Simulation summary

formula, space group, system, theory, result, experiment
α-AsMn, -, -, r2SCANh, m_spin(Mn) 4.12 μB; m_spin(As) 0.23 μB, "ordered moment 2.7 μB (NiAs type, powder, for Mn, 293 K, magnetic form factor extrapolated to zero scattering vector, neutron diffraction), ordered moment 0.23 μB (NiAs type, for As, magnitude only, polarized neutron diffraction)"
bixbyite O3Y2, -, -, PBE+D3, cell parameter a 10.596 Å, a = 10.603 Å (cubic)
rock salt PbTe, "Fm-3m, #225", -, rev-vdW-DF2, longitudinal acoustic velocity (v_L) 3.06 km s⁻¹; v_T 1.78 km s⁻¹; Debye temperature 171 K, "longitudinal speed of sound 2807 m/s, transverse speed of sound 1559 m/s, or 1.559 km/s, Debye temperature 130 K (calorimetric)"
chalcostibite CuSbS2, Pnma, on the r2SCAN+rVV10 structure, DD-RSH-CAM with spin-orbit coupling, calculated smallest direct gap 1.79 eV, "smallest direct gap 1.6 eV (300 K, optical absorption)"
InO4V-III, -, -, r2SCAN+D4, cell parameter a 5.741 Å; b-axis lattice constant 8.469 Å; c-axis lattice parameter 6.621 Å, "a = 5.758, b = 8.53, c = 6.587 Å (powder X-ray diffraction, on the paper's own axes)"
B8Ce15N25, "R-3c, #167", -, GGA-PBEsol, m_spin(Ce) 0.00 μB, -
CdSe4SnTl2, "I-42m, #121", -, SCAN, average volume per atom 28.5 A^3/atom, -
AlGeNa, "P4/nmm, #129", -, r2SCAN+rVV10, average volume per atom 20.9 A^3/atom, volume 21.46 Å³/atom (diffraction)